| compound | symmetry | case | theory | remark | highest zone-center phonon frequency [cm-1] | observed |
|---|---|---|---|---|---|---|
| La2Cd4Zn2GaSn | C222, orthorhombic | in the unit cell of La2Au4Zn2GaSn | PET-MAD-S 1.6 (machine-learned potential) | doubtful: it relaxed to a cell whose proportions differ from the given one's by over 8%; without LO-TO splitting | 219 | - |
| PbSnTe2 | R3m, rhombohedral | under uniaxial strain of +1.2% in the [1-100] direction | DFT (LDA) | without LO-TO splitting | 139 | unstrained Pb0.5Sn0.5Te (alloy, cubic rocksalt, Fm-3m): highest zone-centre phonon 29.04 cm⁻¹ (5 K, inelastic neutron scattering) |
| Ge7C | Amm2 | - | hybrid DFT (HSE06) | without LO-TO splitting | 553 | - |
| ScCu2Ga3 | P6/mmm, hexagonal | - | DFT (PBEsol) | without LO-TO splitting | 315 | - |